DFT results

PBE gives GeBi2S2Te2 (space group Imm2, no. 44) an atomic volume of 30.9 Å³/atom. CHGNet 0.3.0 (machine-learned potential) gives CaZnO2 (space group P3m1) (at 0.5 GPa) an atomic volume of 15.1 Å³/atom. r2SCAN gives SnSi3O8 (space group P3, no. 143) (at p = 1.5 GPa) an atomic volume of 16.8 Å³/atom. r²SCAN+D3(BJ) gives double perovskite Sr2MgMoO6 (space group I4/m, no. 87) (+1.2% strain applied along the [100] axis) an atomic volume of 12.2 Å³/atom. In the lab, unstrained Sr2MgMoO6 (P-1) shows a volume of 12.29 Å³/atom (diffraction). MACE-MPA-0 (machine-learned potential) predicts that BaSrTi2O6 (space group Pm, no. 6) has an atomic volume of 12.9 Å³/atom. PBE gives Cs2PbSnBr6 (space group P4/mmm) (-2.4% biaxial strain in the (110) plane) an atomic volume of 41.2 Å³/atom. LDA predicts that 6H-SiC (space group P63mc, no. 186) has an atomic volume of 10.2 Å³/atom. Experimentally, it has a volume of 10.36 Å³/atom (6-layer polytype, diffraction). PET-MAD-S 1.6 (machine-learned potential) gives Ti2WMoSi4 (space group Pm) (+1% biaxial strain in the (001) plane) (remark: doubtful: it relaxed to a cell whose proportions differ from the given one's by over 8%) an atomic volume of 14.5 Å³/atom. PBEsol gives MgZn3O4 (space group Amm2, no. 38) (-0.8% strain applied along the [010] axis) an atomic volume of 11.8 Å³/atom. EAM (force field) predicts that Fe2Pt3Pd3 (space group P4mm, no. 99) (ε_biax = +2.4% in the (001) plane) has an atomic volume of 14.1 Å³/atom. LDA gives LaSc3N4 (space group Cmmm) an atomic volume of 12.6 Å³/atom. PBEsol gives Ga3AlAs4 (space group P3m1, no. 156) (+2.4% strain applied along the [0001] axis) an atomic volume of 23.4 Å³/atom.